First-principles data

ZnSnS3 (space group #36), (010)-oriented surface
functional: r²SCAN+rVV10
surface energy: 0.16 J/m2

NdNi2Si2 (space group #139), (103)-oriented surface
functional: RPBE
adsorption energy of H by RPBE: -0.32 eV
adsorption energy of N by RPBE: -0.57 eV
adsorption energy of H less that of N by RPBE: 0.25 eV

AcAlN2 (space group #14), (100)-oriented surface
functional: r²SCAN+rVV10
ionization energy: 3.01 eV

Pt2PdSi (space group I4/mcm)
functional: DFT-r2SCAN
energy of formation: -0.52 eV/atom

GeS (space group #1)
functional: DFT-HSE06
theoretical least direct gap: 1.59 eV
measured: GeS (Pnma): smallest direct gap = 1.6 eV (single crystal, room-temperature absorption)

Hg2CrO5 (space group #2)
functional: DFT-r2SCAN
density: 7.23 g/cm³
cohesive energy: 3.44 eV/atom

PrFe2Si2 (space group #139), (001)-oriented surface
functional: RPBE
adsorption energy of whole NH3 in RPBE: -0.47 eV

LiLu2Ru (space group #225)
functional: DFT-r2SCAN
volume: 19.3 Å³/atom